Computed values

compound, space group, system, functional, result, lab value
CrTaAs2, "P-3m1, #164", -, r²SCAN+rVV10, density of states within about 0.4 eV of the Fermi level 0.471 states/eV per atom; largest spin moment on one atom 3.177 μB, -
Sr3SSe2, "Immm, #71", -, PET-OMat-S (machine-learned potential), formation energy -2.09 eV per atom, -
TlCu2InCl6, "R-3, #148", -, vdW-DF-cx, bulk modulus 24 GPa, -
BaSiF6, "R-3m, #166", uniaxially strained by +3% along [0001], DFT-LDA, volume 12.6 Å³ per atom, unstrained BaSiF6 (R-3m): volume 13.08 Å³/atom (diffraction)